r²SCAN+U predicts that BaFe2CmO5 (space group P4/mmm, #123) has a hole mass (in the ab plane) of 3.0 m_e and a hole mass (along c) of 0.87 m_e. DFT (r2SCAN) gives V7Si (space group I4/mmm) a shear modulus of 55.3 GPa, a Young's modulus of 152 GPa, a Poisson ratio of 0.37, a density of 6.09 g/cm³, a hydrostatic bulk modulus of 198 GPa and a universal anisotropy index of 0.08. r²SCAN+rVV10 predicts that Au3SbTe (space group R3m, #160) has a states at Fermi level with spin-orbit coupling of 0.04 per eV per atom. DFT (r2SCAN) gives LaScAl6 (space group P-6m2) a resistivity times mean free path along worst axis of 28.0 ×10⁻¹⁶ Ω m². DFT (r2SCAN) gives Cs2PbTa6Cl18 (space group R-3, #148) an electron density of states mass of 13 m_e, an effective density of conduction states at 300 K of 1.2e+21 per cm³, a distance to the next conduction band of 0.00 eV, a hole mass of 9.5 m_e, a hole density of states mass of 5.4 m_e and an effective density of valence states at 300 K of 3.1e+20 per cm³. r²SCAN+rVV10 gives Mg3ZnPo4 (space group P-43m, #215) an electron density of states mass of 0.091 m_e, an effective density of conduction states at 300 K of 6.9e+17 per cm³, a distance to the next conduction band of 1.36 eV, a hole mass of 0.75 m_e, a hole density of states mass of 2.5 m_e and an effective density of valence states at 300 K of 9.8e+19 per cm³. DFT (r2SCAN) predicts that Hf5TaRu6 (space group Immm, #71) has a states at the Fermi level of 0.35 per eV per atom. r²SCAN+rVV10 predicts that K4Mg3Cl10 (space group I4/mmm) has a volume of 25.1 Å³/atom. DFT (r2SCAN) predicts that AgCrTiS4 (space group I212121, #24) has a gap slope with pressure of -31.1 meV/GPa, a calculated gap slope with log volume of 2.65 eV, a calculated least direct gap slope with log volume of 2.65 eV, a log moment slope with log volume of 0.43 and a hydrostatic bulk modulus of 85.2 GPa. DFT (r2SCAN) predicts that Pr2MgGe2 (space group P4/mbm) has a states at the Fermi level of 0.35 per eV per atom. DFT (r2SCAN) gives Pt2O2F3 (space group C2/c, #15) a states at Fermi level with spin-orbit coupling of 0.22 per eV per atom and a cohesive energy with spin-orbit coupling of 3.70 eV/atom. r²SCAN+U predicts that epsilon-FeO(OH) (space group Pmn21) has a shear modulus of 90.9 GPa, a Young's modulus of 226 GPa, a Poisson ratio of 0.24, a density of 4.43 g/cm³, a hydrostatic bulk modulus of 144 GPa and a universal anisotropy index of 0.15. As measured, FeO(OH) (Pmn21) has a bulk modulus of 135 GPa (synchrotron X-ray diffraction). As measured, FeO(OH) (phase not stated) has a density of 4.37 g/cm³. r²SCAN shifted to the HSE06 gap predicts that LuMg2MnH8 (space group P-3m1, #164) has a refractive index at 589 nm (across c) of 2.45 and a refractive index at 589 nm (along c) of 2.58. DFT (r2SCAN) predicts that La3RuC3 (space group Cmcm, #63) has a mean Bader charge (La) of 1.50 e, a mean Bader charge (Ru) of 0.05 e and a mean Bader charge (C) of -1.51 e. DFT (r2SCAN) predicts that YZrCu4 (space group Pmmm, #47) has an absorption of a small sphere in water (400 to 700 nm) of 23 μm²/μm³ and an absorption of a small sphere in water (700 to 1350 nm) of 3.5 μm²/μm³. hybrid DFT (HSE06) predicts that FeNiP6 (space group C2/m, #12) has a calculated band gap of 0.00 eV. DFT (r2SCAN) predicts that Ce8VS17 (space group C2/m) has an electron effective mass of 30.00 m_e. r²SCAN+rVV10 gives RbLiBrCl (space group Cmcm, #63) an energy above hull of 3 meV/atom, a cohesive energy of 3.36 eV/atom and a density of 3.08 g/cm³. r²SCAN+rVV10 gives CdSeCl (space group P2/m) a quadrupole coupling size (Cl) of 18.3 MHz and a highest NQR line (Cl) of 9.21 MHz. DFT (r2SCAN) gives BaCaCu2 (space group Amm2, #38) a mean Bader basin volume (Ba) of 32.5 Å³, a mean Bader basin volume (Ca) of 19.0 Å³ and a mean Bader basin volume (Cu) of 31.3 Å³. r²SCAN+rVV10 gives TlLaCl4 (space group Pnma) an energy above hull of 0.0 meV/atom, a cohesive energy of 4.31 eV/atom, a density of 5.02 g/cm³ and a formation energy with spin-orbit coupling of -2.306 eV/atom. DFT (r2SCAN) gives Zr3TlIn2 (space group P4/mmm, #123) a mean Bader basin volume (Zr) of 18.3 Å³, a mean Bader basin volume (Tl) of 26.8 Å³ and a mean Bader basin volume (In) of 25.5 Å³. DFT (r2SCAN) gives TiPd4 (space group I4/m) a plasma frequency of 2.74 eV, a rms Fermi velocity of 2.04 ×10⁵ m/s, a resistivity times mean free path of 14.9 ×10⁻¹⁶ Ω m², a lowest plasma frequency of 2.72 eV, a highest plasma frequency of 2.77 eV and a resistivity times mean free path along best axis of 13.0 ×10⁻¹⁶ Ω m². DFT (r2SCAN) gives VFeIr6 (space group P4/mmm, #123) an elastic constant (C11) of 512 GPa, an elastic constant (C12) of 235 GPa, an elastic constant (C13) of 232 GPa, an elastic constant (C33) of 504 GPa, an elastic constant (C44) of 237 GPa and an elastic constant (C66) of 255 GPa.